Compound & Space group & System & Theory & Computed VBM–CBM gap [eV] & lab value \\
\hline
Si$_{3}$C$_{2}$ & No. 160 & -3% biaxial strain in the (0001) plane & DFT-LDA & 0.00 & - \\
ScInCd$_{2}$Al$_{2}$O$_{8}$ & No. 6 & at 3 GPa & r²SCAN & 2.19 & - \\
CaZnSeTe & No. 160 & at 1.5 GPa & HSE06@PBE & 1.37 & - \\
Sn$_{2}$PbSi$_{5}$ & No. 6 & +2.4% biaxial strain in the (001) plane & GGA-PBEsol & 0.00 & - \\
Al$_{2}$NP & No. 160 & +2.25% shear strain between [0001] and [1-100] & PBEsol+D3(BJ) & 0.00 & - \\
WMoS$_{2}$Se$_{2}$ & No. 187 & +2% uniaxial strain along [1-100] & r²SCAN+rVV10 & 0.74 & WMoS2Se2 (alloy, P63/mmc): optical gap 1.74 eV (nanostructure, UV-Vis absorbance) \\
Eu$_{2}$AgCuP$_{2}$ & No. 187 & - & SCAN & 0.00 & - \\
In$_{2}$Au$_{2}$O$_{3}$Se$_{3}$ & No. 5 & on the lattice of In2Au2O3S3 & GGA-PBE & 0.00 & - \\
B$_{2}$NP & No. 8 & +0.75% biaxial strain in the (001) plane & GGA-PBEsol & 0.76 & - \\
YAlO$_{3}$ & No. 167 & +2.25% biaxial strain in the (0001) plane, other dimensions held & HSE06@PBE & 6.77 & - \\
Zn$_{7}$Cu$_{3}$ & No. 5 & - & LDA (VWN) & 0.00 & - \\
SbGa$_{2}$PAs$_{2}$ & No. 44 & - & GGA-PBEsol & 0.00 & - \\